formula  symmetry  system  experimental value  functional  remark  volume [Å³ per atom]
Zr₂PtSe₃STe₂  Cm  -  -  r2SCAN+D3(BJ)  -  25
Ba₂Zn₂AsSbF₂  P4mm  -  -  r2SCAN  -  23
BaTaNbO6  Cm  +0.75% uniaxial strain along [001]  -  PET-MAD-S 1.6+D3(BJ) (machine-learned potential)  -  16
Ba2ErPO6  Fm-3m  -  -  MACE-MPA-0 (machine-learned potential)  -  13
RhPt₂Ga₂  P3̄m1  -  -  vdW-DF3-opt1  -  15
Cs₂RbInF₆  R3̄  -  -  PBEsol  -  21
CaCdCu₄O₆  Pmm2  (100) plane strained biaxially by +3%  -  PBEsol  -  12
ordered Ga₀.₂₅Al₀.₇₅N  R3m  under an applied pressure of 8 GPa  -  PBEsol  -  10
Ti₃S₂Se₄  P3m1  (0001) plane strained biaxially by +1%  -  HSE06+D3(BJ)  -  20
ordered MgAuAl₀.₇₅Ga₀.₂₅  P4̄3m  -  -  TM  -  20
chalcopyrite CuTlTe₂  -  -  -  PBEsol  -  31
CaCu₄P₂  R3̄m  (0001) plane strained biaxially by -0.5%  -  r2SCAN  -  15
InGaO₃  Cmc2₁  ε_[100] = +1.5%, uniaxial  unstrained InGaO3 (P63/mmc): volume 11.42 Å³/atom (diffraction)  r2SCAN+D3(BJ)  -  12
CaPd₂AsP₃  Imm2  -  -  PBEsol  -  19
PdSe₂Br₆  P1̄  under an applied pressure of 1 GPa  -  r2SCAN+D3(BJ)  -  29
GaAlS₂Se  Cm  (100) plane strained biaxially by -0.5%  -  SG4  -  22
BeCN2  I-4m2  at 5 GPa  -  TPSS  -  9
cubic Mg₂Ge  -  -  -  WC  -  22
Ga₄SnAs₂Se  I4̄2m  -  -  r2SCAN  -  25
TaNiGa  F4̄3m  -  -  r2SCAN  -  15
YAuTe2  R-3m  -  -  PBEsol  -  36
RuSi  R3̄m  -  -  r2SCAN  -  12
Na4Be4AsP3  Imm2  -  -  SOGGA11  -  18
LaZrC  Pmmn  -  -  r2SCAN  -  23
Nb₄Ta₃Mo₂  P3̄m1  -  -  HISS  -  17
MoSTe  Cm  ε_[010] = +3%, uniaxial  -  HSE06+D3(BJ)  -  20
double perovskite MgLa₂GeO₆  -  under an applied pressure of 20 GPa  -  PBEsol  -  11
SiTe₂  I4̄2d  -  -  PBEsol  -  32
GaB₂N₂P  I4̄m2  -  -  PBEsol  -  10
ordered CsCl₀.₅Br₀.₅  P4/mmm  -  -  PBEsol  -  44
La₂AlTe  P4/mmm  -  -  PBEsol  -  32
Fe2Sb2O7  C2/m  -  -  PET-OMat-S (machine-learned potential)  not the ground state; doubtful: it relaxed to a cell whose proportions differ from the given one's by over 8%  15